Calculated properties

LiRuPdIn (space group F-43m); DFT-HSE06; average DOS within approximately ±0.2 eV of the Fermi level 0.572 states/eV per atom; mean Fermi velocity ⟨vF⟩ 6.265 10⁵ m/s; G_Hill 47.15 GPa; VRH Young's modulus 126.2 GPa; elastic stiffness constant C11 168.5 GPa; elastic stiffness constant C12 111.2 GPa
BaSrBi2S5 (space group Cm), +2.4% shear strain between [100] and [010]; SevenNet-l3i5 (machine-learned potential); strain energy 1.119 meV per atom; stress in shear 0.498 GPa
Sc6BiAs2Se3 (space group C2/m); DFT-r2SCAN; volume per atom 21.5 Å³/atom
In5NAs3Sb (space group R3m); DFT-PBEsol; Debye temperature derived from elastic moduli 212.3 K
Li2TiO3 (space group Cmmm), keeping the Li2ZrO3 lattice; WC (remark: without LO-TO splitting); maximum zone-center phonon frequency (no LO-TO splitting) 591 cm⁻¹
ordered Mg0.5Hg0.5S (space group R-3m), pressure: 2 GPa; DFT-HSE06; unit-cell edge length a 3.885 Å; c lattice constant 21.39 Å; density 5.151 g cm⁻³; average nearest-neighbour interatomic distance 2.372 Å; smallest first-neighbour distance of sulfur 2.305 Å; longest S bond length in the first coordination shell 2.572 Å
PbSnO3 (space group R-3c); GW (G₀W₀@PBE); calculated band gap 2.99 eV [experiment: PbSnO3 (Fd-3m): band gap 2.8 eV (powder, UV-vis diffuse reflectance)]
V2MoRh (space group Fm-3m); DFT-PBEsol; lowest optical phonon frequency at Γ (imaginary shown as negative) 169.0 cm⁻¹; electron-phonon coupling constant λ 1.172; electronic MFP λe (T = 300 K) 1.791 nm
Hf2Sn (space group P63/mmc); DFT-PBEsol (remark: without LO-TO splitting); maximum zone-center phonon frequency (no LO-TO splitting) 185 cm⁻¹
Ba3Sr3AsP2Br3 (space group Cm); DFT-PBEsol (remark: doubtful); ε∞ (isotropic average) 5.977; direction-averaged n(0) 2.445
K2PtSeS (space group C2/c); rev-vdW-DF2; formation enthalpy -0.98 eV/atom
chalcopyrite AgGaSe2 (space group I-42d); DFT-r2SCAN; volume per atom 24.9 Å³/atom [experiment: volume 24.26 Å³/atom (diffraction)]
SrPdAu4 (space group Amm2); DFT-r2SCAN; average DOS within approximately ±0.4 eV of the Fermi level 0.265 states/eV per atom
NaS (space group P-6m2); rSCAN; volume per atom 22.3 Å³/atom [experiment: NaS (R-3m): volume 26.23 Å³/atom (diffraction)]
La4SeS3F4 (space group Fmm2); DFT-r2SCAN; ε∞ (isotropic average) 5.374; direction-averaged n(0) 2.318
Co3Ni (space group Pm-3m); DFT-r2SCAN; unit-cell edge length a 3.498 Å; density 9.138 g cm⁻³; average nearest-neighbour interatomic distance 2.473 Å; average distance from Co to its 12 nearest neighbors 2.473 Å
Zr3C (space group R-3c); rSCAN; volume per atom 19.0 Å³/atom
Ti3Zn2Ga (space group P4/mmm); SCAN+rVV10; volume per atom 15.0 Å³/atom
AlSbO3 (space group R3m); LAK; formation enthalpy -2.31 eV/atom
CsTlInNbTe4 (space group I222); AM05; formation enthalpy -0.41 eV/atom
Sr2Mn3As2O2 (space group I-4m2), keeping the Ba2Mn3As2O2 lattice; DFT-HSE06 (remark: doubtful); calculated band gap 0.31 eV
HfTiMnAu (space group P4mm); AM05; formation enthalpy -0.37 eV/atom
InGaNSb (space group P21/m); optB86b-vdW; average DOS within approximately ±0.2 eV of the Fermi level 0.258 states/eV per atom
ordered AlP0.5As0.5 (space group P-4m2); DFT-r2SCAN; calculated band gap 1.58 eV